First-principles data

Calculations on WGeSi [P4/mmm] with PBE yield a density of states within about 0.4 eV of the Fermi level of 0.203 states/eV per atom.
Calculations on a neutral Si vacancy in WSiC2 [P3m1] (periodic cell with 36 atoms) with PBEsol yield a mean outward shift of the defect site's first shell of neighbours of 0.202 Å and a largest shift of a host atom of 0.225 Å.
Calculations on a W-for-Nb substitution in MgTaNbO6 [P-421m] (sublattice concentration 1/4) with r2SCAN+D3(BJ)-ATM (remark: doubtful: it includes the strain energy of another functional's geometry) yield a substitution energy of 2.80 eV.
Experimentally, HfO2 (phase not stated) has an electron affinity of 2.5 eV. Calculations on the (100) surface of HfO2 [P42/nmc] (7.1 Å film) with HSE06@PBE yield an electron affinity of 1.52 eV.
Calculations on the (11-20) surface plane of InAlN2 [P3m1] (film thickness 5.0 Å) with PBEsol+D3 (remark: doubtful: it includes the strain energy of another functional's geometry) yield a surface energy of 1.93 J/m².
Calculations on F substituting for O in Ba2ZrTiO6 [Fm-3m] (1 in 24) with r2SCAN (remark: doubtful) yield a substitution energy of -0.17 eV.
Calculations on the (0001) surface plane of Ir3Pt [P63/mmc] (film thickness 6.7 Å) with r2SCAN yield a work function of 5.63 eV.
Calculations on C2Si3 [Cm] with PBE+D3(BJ) yield a density of states within about 0.4 eV of the Fermi level of 0.112 states/eV per atom.
With r2SCAN, we obtain for an Al-for-Mn substitution in cubic cesium manganese fluoride [Pm-3m] (sublattice concentration 1/6) (remark: doubtful: the moment doesn't fit the electron count, so bands are partly filled on this k-mesh) a net spin moment of the cell of 4.281 μB and a largest spin moment on one atom of 4.588 μB.
With PBE, we obtain for a neutral Te-on-Cd antisite defect in a sheet of PbCdTe2 (36-atom cell, chemical potentials of the pure elements) a formation energy of 1.28 eV.
Measurements on Mo0.5W0.5Se2 (monolayer, P63/mmc) find an optical gap of 1.57 eV (monolayer, 300 K, photoluminescence). With HSE06@PBE, we obtain for a sheet of WMoSe4 [Pm] (4 layers) a calculated band gap of 1.39 eV.
With PBEsol, we obtain for the (10-10) surface plane of 1T-palladium ditelluride (film thickness 3.5 Å) a surface energy of 0.36 J/m².